First-principles data

| Crystal | Symmetry | System | Functional | Remark | Result | experiment |
|---|---|---|---|---|---|---|
| TaTiAu8 | Cmmm | - | SOGGA | - | density of states within about 0.2 eV of the Fermi level 0.522 states/eV per atom | - |
| Li<sub>3</sub>Au | Pm-3m, No. 221 | - | MS-B86bl | - | volume 16 Å³/atom | Li3Au (Fm-3m): volume 15.64 Å³/atom (diffraction) |
| ZrCu<sub>2</sub>RbKTe<sub>4</sub> | P2, No. 3 | - | r2SCAN | - | energy of formation -0.9 eV/atom | - |
| LaFClI | R3m, No. 160 | - | r2SCAN+D3(BJ) | - | volume 28 Å³/atom | - |
| ordered CuS<sub>0.5</sub>Te<sub>0.5</sub> | I-42d, No. 122 | - | PET-MAD-S 1.6 (machine-learned potential) | - | lowest optical phonon at the zone centre (negative if imaginary) 68.57 cm⁻¹ | - |
| V<sub>2</sub>HfN<sub>3</sub> | P-6m2, No. 187 | - | PBEsol | - | density of states within about 0.4 eV of the Fermi level 0.411 states/eV per atom | - |
| Zn<sub>4</sub>TiSc<sub>3</sub> | P4/mmm, No. 123 | - | r2SCAN | - | resistivity from phonons at 300 K (in the basal plane) 33.66 μΩ cm; resistivity from phonons at 300 K (along c) 106.8 μΩ cm; electrons' mean free path at 300 K 3.839 nm | - |
| CdSn2O5 | Cmcm | on the lattice of ZnSn2O5 | HSE06 | - | mean distance to the nearest neighbour 2.003 Å; mean distance from the Cd site to its 6 nearest neighbours 2.233 Å | - |
| CuAu<sub>7</sub> | Fmmm, No. 69 | - | PET-OMAD-S (machine-learned potential) | without LO-TO splitting | top optical phonon 157 cm-1 | - |
| CuBiSeTe | R-3m, No. 166 | - | r2SCAN | - | energy of formation -0.2 eV/atom | - |
| Ni<sub>5</sub>Ti | Cmmm, No. 65 | -3% uniaxial strain along [001] | r2SCAN | - | longest distance from Ni to its first shell of neighbours 2.551 Å; mean transverse strain 1.211 % | - |
| HgSnCd<sub>2</sub>S<sub>2</sub>Te<sub>2</sub> | Cm, No. 8 | - | PET-OMat-S (machine-learned potential) | - | bulk modulus 29 GPa | - |
| BeH2 | I-42d | - | HSE06 | - | computed smallest direct gap 7.087 eV | - |
| h-BN | - | - | r2SCAN+rVV10 | doubtful | lattice thermal conductivity along the c axis at 300 K 7.624 W/(m K) | thermal conductivity 3 W/(m K) (hexagonal, along c, approximate value) |
| BiK<sub>2</sub>LiCl<sub>6</sub> | R3, No. 146 | - | r2SCAN | - | energy of formation -1.8 eV/atom | - |
| CdSrAsI | R-3m, No. 166 | +2% biaxial strain in the (0001) plane | LDA | - | volume 31 Å³/atom | - |